DFT results

rigid-ion Morse (force field) predicts that tetragonal Sn2CaSrO6 (space group No. 123) has a bulk elastic modulus of 157 GPa.
PBE gives delta2-molybdenum mononitride a bulk elastic modulus of 339 GPa. In experiments on MoN (P63mc), the bulk modulus is 345 GPa (powder, synchrotron X-ray diffraction in a diamond anvil cell).
r2SCAN gives gold a bulk elastic modulus of 156 GPa. In the lab, it shows a bulk modulus of 173 GPa.
LDA gives trigonal InSc2N3 (space group No. 164) a bulk elastic modulus of 215 GPa.
PBEsol predicts that cubic carbon (space group No. 227) (pressurized to 8 GPa) has a bulk elastic modulus of 481 GPa. Experiment gives C (cubic, Fd-3m) at ambient pressure a bulk modulus of 442 GPa (298 K).
PET-OMAD-S (machine-learned potential) gives monoclinic Al2LaKAs2 (space group No. 6) a bulk elastic modulus of 24 GPa.
GFN1-xTB (tight binding) gives rhombohedral Ge7Si3 (space group No. 160) a bulk elastic modulus of 73 GPa.
PET-MAD-S 1.6 (machine-learned potential) predicts that hexagonal zirconium nitride (space group No. 194) has a bulk elastic modulus of 242 GPa. Experimentally, ZrN (Fm-3m) has a bulk modulus of 248 GPa.
MACE-MPA-0 (machine-learned potential) predicts that double perovskite NbScBa2O6 (space group No. 225) has a bulk elastic modulus of 145 GPa.
PET-OMAD-S (machine-learned potential) gives orthorhombic Mg3PSb (space group No. 25) a bulk elastic modulus of 44 GPa.
SevenNet-l3i5 (machine-learned potential) gives FePtPdNi (space group Pmmm) a bulk elastic modulus of 172 GPa.
PBE gives cubic AuScGe (space group No. 216) a bulk elastic modulus of 96 GPa.
PBE gives ZrGeO4 (space group Cmmm) a bulk elastic modulus of 198 GPa. Experiment gives ZrGeO4 (I41/a) a bulk modulus of 238 GPa (high-pressure angle-dispersive powder X-ray diffraction).
PET-OMat-S (machine-learned potential) gives ZrTi2N3 (space group C2/m) (C2/m order) a bulk elastic modulus of 247 GPa.
PBE predicts that monoclinic BaNCTeCl (space group No. 11) has a bulk elastic modulus of 16 GPa.
PET-MAD-S 1.6 (machine-learned potential) predicts that copper has a bulk elastic modulus of 132 GPa. Measurements on Cu (Fm-3m) find a bulk modulus of 137 GPa (300 K).